Computed values

Formula	Symmetry	Case	Method	Remark	Result	experiment
CaLaPrZn	I4/mmm	-	MACE-MPA-0 (machine-learned potential)	-	bulk modulus 28 GPa	-
orthorhombic ordered Rb0.5Li0.5Br	Immm	at 6 GPa	PBEsol	-	lowest optical phonon at the zone centre (negative if imaginary) 51.00 cm⁻¹; mean electronic relative permittivity 3.185; long-wavelength refractive index (mean over directions) 1.785	-
orthorhombic Sr2CdAsSb	Cmc21	-	DD-r2SCANH	-	calculated smallest direct gap 1.171 eV	-
MnFeZnAl3	I4/mmm	-	PBEsol	-	density of states within about 0.4 eV of the Fermi level 0.743 states/eV per atom; spin polarisation near the Fermi level -52.54 %; shear modulus (Hill average) 67.70 GPa; Young's modulus (Hill average) 174.5 GPa; elastic constant C11 267.2 GPa; elastic constant C12 57.97 GPa	-
monoclinic VCu	P21/m	-	r2SCAN	doubtful	mean Fermi velocity 3.052 10⁵ m/s	-
HfSeH2	Pmn21	+2% uniaxial strain along [100]	LDA (VWN)	-	density of states within about 0.2 eV of the Fermi level 0.009 states/eV per atom	-
trigonal HgBe5S3Se3	P3m1	-	LDA	-	volume 17 Å³/atom	-
Pt2AuLi3	P4/mmm	at 3 GPa	LDA	-	volume 13 Å³/atom	-
cubic ScZrMo4	F-43m	-	HSE06	-	volume 18 Å³/atom	-
rhombohedral Rb2Cs2HgP2	R-3m	-	PET-MAD-S 1.6+D3(BJ) (machine-learned potential)	-	bulk modulus 15 GPa	-
orthorhombic AuAlS2	Pccm	-	PET-OMat-S+D3(BJ) (machine-learned potential)	-	shear modulus (Hill average) 16.46 GPa; Young's modulus (Hill average) 41.40 GPa; energy relative to the R-3m structure 79.97 meV/atom; Poisson's ratio (Hill average) 0.258	-
ZrWSe3Te	P3m1	-	HSE06	doubtful: it includes the strain energy of another functional's geometry	energy of formation -0.8 eV/atom	-
HgTl2Cl2	I4/mmm	-	PET-MAD-S 1.6 (machine-learned potential)	-	volume 37 Å³/atom	-
B2 PtAl	Pm-3m	-	rVV10+SOC	-	calculated band gap 0.0 eV	PtAl (P213): band gap 0 eV (a metal, no gap)
tetragonal LaPdInGa2	I-4m2	-	r2SCAN	-	density 7.890 g/cm³; mean distance to the nearest neighbour 2.720 Å; lattice constant a 4.343 Å; lattice constant c 11.15 Å; mean distance from the In site to its 4 nearest neighbours 2.667 Å	-
tetragonal Y2O2BrI	P4mm	+6.75% shear strain between [110] and [001]	HSE06+D3	without LO-TO splitting	top optical phonon 538 cm-1	-